Simulation summary

| Formula | Symmetry | System | Method | Remark | Result | observed |
|---|---|---|---|---|---|---|
| MgPbO2 | P4mm | - | rev-vdW-DF2 | - | incompressibility 33 GPa | - |
| BeBrCl | Ima2 | +1% uniaxial strain along [001] | r2SCAN+D3(BJ) | doubtful | directionally averaged hole effective mass (harmonic mean) 3.330 mₑ | - |
| La2CoTiS6 | P4/mmm | - | DFT-PBEsol | - | formation energy -1.43 eV atom⁻¹ | - |
| titanium(II) selenide | Pnma | +2.4% uniaxial strain along [100] | DFT-PBEsol | - | maximum distance from Se to its first-shell neighbors 2.701 Å; mean ε_trans -0.985 % | - |
| Ga3Se2S | - | two-dimensional structure, -1.5% biaxial strain in its plane | HSE06@PBE | - | electron affinity (EA) 3.39 eV | - |
| Y3AlO6 | R-3 | - | DFT (LDA) | - | formation energy -3.71 eV atom⁻¹ | - |
| B2 NiGa | - | -1% biaxial strain in the (110) plane | DFT (LDA) | - | DOS within ~0.2 eV of E_F 0.401 states/eV per atom; Fermi velocity averaged over the Fermi surface 7.667 10⁵ m/s; E_strain 2.332 meV/atom; avg. in-plane stress (+ = tension) -3.231 GPa | - |
| VTaC2 | P-6m2 | - | DFT-PBE | - | formation energy -0.41 eV atom⁻¹ | - |
| HfVS4 | - | two-dimensional structure, +2% biaxial strain in its plane | MS2 | - | vacuum work function 6.23 eV | - |
| Zn2SnGeO6 | C2/m | +1% uniaxial strain along [001] | PET-MAD-S 1.6 (machine-learned potential) | - | E_strain 0.806 meV/atom; σ_uniaxial (tensile > 0) 2.320 GPa | - |
| W | Im-3m | - | DFT-r2SCAN | - | incompressibility 332 GPa | bulk modulus = 311 GPa (bcc) |
| LuScSi2O7 | C2 | +5.4% shear strain between [010] and [001] | HSEsol | - | computed bandgap energy 6.60 eV | - |
| B2NAs | P-3m1 | - | GFN1-xTB (tight binding) | - | atomic volume 10.1 A^3/atom | - |
| wurtzite lithium bromide | - | -3% uniaxial strain along [1-100] | PET-MAD-S 1.6 (machine-learned potential) | - | atomic volume 24.7 A^3/atom | unstrained LiBr (Fm-3m): volume = 20.81 Å³/atom (diffraction) |
| Cu4In3AlO8 | P2/m | at 4 GPa | DFT-r2SCAN | - | computed lowest direct bandgap 1.015 eV | - |
| perovskite MgGeO3 | Pnma | -1.5% uniaxial strain along [001] | DFT-PBEsol | - | CBM effective mass 0.39 mₑ | - |
| GaInPSb | R3m | -0.8% uniaxial strain along [0001] | rev-vdW-DF2 | - | atomic volume 28.0 A^3/atom | - |
| nickel | - | -1.5% biaxial strain in the (001) plane | DFT-r2SCAN | - | net spin moment 0.71 Bohr magnetons per atom | unstrained Ni (fcc, Fm-3m): saturation moment per atom = 0.6 μB |
| Sc3SbSe3Te3 | Pm | - | PBE+D3(BJ) | - | lowest zone-center optical phonon frequency (negative if imaginary) 57.25 cm^-1 | - |
| cubic perovskite BaMoO3 | - | - | PET-OMat-S (machine-learned potential) | - | atomic volume 14.2 A^3/atom | - |
| Al3P2As | Imm2 | - | DFT-PBEsol | - | lowest zone-center optical phonon frequency (negative if imaginary) 105.7 cm^-1; mean clamped-ion dielectric constant 8.732 | - |
| cubic perovskite potassium zinc trifluoride | - | -1.6% uniaxial strain along [001] | DFT-r2SCAN | - | atomic volume 13.2 A^3/atom | unstrained KZnF3 (Pm-3m): volume = 13.29 Å³/atom (diffraction) |
| Ba3B2As4 | P212121 | - | DFT-PBEsol | - | CBM effective mass 0.58 mₑ | - |
| PbSnI4 | - | sheet | DFT-PBE | - | formation energy -0.74 eV atom⁻¹ | - |
| AgCu3Ni2Sn2 | Amm2 | at 4 GPa | DFT-PBE | - | DOS within ~0.2 eV of E_F 0.441 states/eV per atom | - |
| CaZn2AsBi | P3m1 | - | DFT-PBEsol | - | volumetric mass density 6.447 g cm⁻³; ⟨d_NN⟩ 2.680 Å; a 4.321 Å; lattice parameter c 7.244 Å; average distance from the Zn site to its first coordination shell 2.771 Å | - |
| KNbO2S | P4mm | +4.5% biaxial strain in the (001) plane | PW91 | - | computed lowest direct bandgap 1.959 eV | - |
| FeNbTe4 | P2/m | - | PET-OMat-S (machine-learned potential) | doubtful: it includes the strain energy of another functional's geometry | formation energy -0.20 eV atom⁻¹ | - |
| lead monoselenide | - | two-dimensional structure | GFN1-xTB (tight binding) | - | lowest zone-center optical phonon frequency (negative if imaginary) 42.68 cm^-1 | - |
| Co3NiCu3Zn | P-6m2 | at 8 GPa | DFT-PBEsol | - | atomic volume 10.7 A^3/atom | - |
| WSi3C4 | P3m1 | - | DFT-PBEsol | without LO-TO splitting | ω_max(Γ) 818 cm^-1 | - |
| NaCl-type copper monoxide | - | - | DFT-PBE | - | DOS within ~0.2 eV of E_F 0.727 states/eV per atom; Fermi velocity averaged over the Fermi surface 4.656 10⁵ m/s | - |